Simulation summary

[GGA-PBE] ZrTiO4 (Pmn21), (100) surface, 5.8 Å film: E_vac − E_CBM = 3.5 eV
[GGA-PBE] Ru2Pt (Immm): electronic density of states near the Fermi level (within about 0.2 eV) = 0.782 states/eV per atom, average electron speed at the Fermi level = 5.056 10⁵ m/s
[rev-vdW-DF2] orthorhombic CoNiGe₂ (010) surface (Pmc2₁, no. 26), slab thickness = 17.9 Å (remark: doubtful: it includes the strain energy of another functional's geometry): γ_surf = 2.0 J m-2
[GGA-PBE] tetragonal La₂AlFeO₆ (P4/mmm, no. 123): V/N = 11 Å^3/atom
[BLYP] Sn2Si3 (C2/m), Sb substituting for Sn (next to 1 Si and 3 Sn), 1 in 12: electronic density of states near the Fermi level (within about 0.4 eV) = 0.182 states/eV per atom
[GGA-PBEsol] P, Ge substituting for P in a sheet, 1 in 32: total spin magnetic moment of the cell = 1 μ_B, largest local magnetic moment (spin contribution) = 0.218 μ_B
[GGA-PBEsol] rhombohedral NaLiTaNbO₆ (R3, no. 146), substitutional Mn impurity at the Li site (Mn_Li), 1 of 4 replaced: lattice parameter a = 5.355 Å, cell parameter along the c axis = 13.75 Å, doped-site bond distance d_avg, averaged over the 6 nearest neighbours = 2.224 Å, ΔV/V (per-atom volumes) = 0.354 %
[LDA] trigonal NbSnS₂Se₂ (P3m1, no. 156), neutral S self-interstitial (Sᵢ), 24-atom supercell: electronic density of states near the Fermi level (within about 0.4 eV) = 0.280 states/eV per atom
[GGA-PBEsol] cubic Pb₄Te₃S (Pm3̄m, no. 221): highest phonon frequency at q = 0 for the cell used in the calculation = 93.60 cm⁻¹
[GGA-PBEsol] monoclinic Bi₃SbSeTe₅ (010) surface (Cm, no. 8), slab thickness = 4.3 Å: theoretical VBM–CBM gap = 1.2 eV
[HSE06@PBE] orthorhombic SnHfS₃ (010) surface (Pnma, no. 62), slab thickness = 3.7 Å: ionization potential (IP) = 6.6 eV
[SCAN] 2H-MoSSe (P63mc), Nb substituting for Mo, 1 in 8: theoretical largest gap near E_F = 0.558 eV, theoretical occupied-unoccupied gap = 0.000 eV; vs experiment: MoSSe (P3m1): optical gap 1.78 eV (film, 1 layer, 0 K, photoluminescence of the neutral exciton)
[PBE+D3(BJ)] triclinic Mo₄Te₃S₅ (P1, no. 1), neutral S monovacancy (V_S) (site 5 of 5), 24-atom supercell, elemental reference states: defect formation enthalpy ΔH_f = 3.4 eV
[GGA-PBEsol] YCI, neutral C vacancy in a sheet, 24-atom cell: thickness d from the bottommost to the topmost atom = 6.989 Å, average nearest-neighbor outward relaxation at the defect site = -0.635 Å, maximum host-atom displacement = 0.635 Å
[LDA] InGaO₃ II (101̄0) surface, slab thickness = 8.6 Å: γ_surf = 1.2 J m-2
[GGA-PBEsol] InN (112̄0) surface, slab thickness = 7.1 Å: E_vac − E_CBM = 4.9 eV; vs experiment: InN (P63mc): electron affinity 5.8 eV
[GGA-PBEsol] tetragonal WP (I4₁md, no. 109): formation energy = -0.5 eV/atom
[GGA-PBE] trigonal InGaAs₂ (112̄0) surface (P3m1, no. 156), slab thickness = 8.4 Å: ionization potential (IP) = 5.1 eV
[LAK] orthorhombic MoReS₂Te₂ (Imm2, no. 44), neutral Te monovacancy (V_Te) (next to 1 Mo and 2 Re), 24-atom supercell: electronic density of states near the Fermi level (within about 0.4 eV) = 0.350 states/eV per atom
[PET-OMat-S (machine-learned potential)] ZnSe: V/N = 24 Å^3/atom; vs experiment: volume 22.76 Å³/atom (diffraction)
[GGA-PBE] CuAu-ordered Ga₂PAs, substitutional Si impurity at the As site (Si_As), 1 of 8 replaced: theoretical largest gap near E_F = 1.109 eV, theoretical occupied-unoccupied gap = 0.000 eV; vs experiment: undoped GaP0.5As0.5 (alloy, F-43m): band gap 2.05 eV
[GGA-PBEsol] monoclinic CdAuP₃ (C2/m, no. 12) (remark: doubtful: the cell and its end members may not have kept one structure): energy of mixing ΔE_mix (reference states: Au₂P₃ and Cd₂P₃, both in space group C2/m) = -33.86 meV atom⁻¹
[GGA-PBEsol] orthorhombic MoPt₂ (001) surface (Immm, no. 71), slab thickness = 4.1 Å: work function = 5.7 eV
[r2SCAN+D3(BJ)] monoclinic SnSi₃O₈ (C2, no. 5) (remark: doubtful: it includes the strain energy of another functional's geometry): formation energy = -2.6 eV/atom